Computed values

Crystal; Symmetry; experimental value; Theory; Calculated largest gap near E_F [eV]; Calculated ε(lowest unoccupied) − ε(highest occupied) [eV]
hexagonal Mo₂S₃Se; P6̄m2; Mo2S3Se (alloy, P63/mmc): optical gap = 1.79 eV (1 layer, photoluminescence); DD-r2SCANH; 1.200; 1.200
monoclinic ZnCdMgS₃; Cm; -; HSE06; 3.126; 3.126
monoclinic SrGeN₂; P2₁/c; -; WC; 2.702; 2.702
monoclinic Mo₃S₃SeTe₂; Cm; -; rVV10; 0.613; 0.613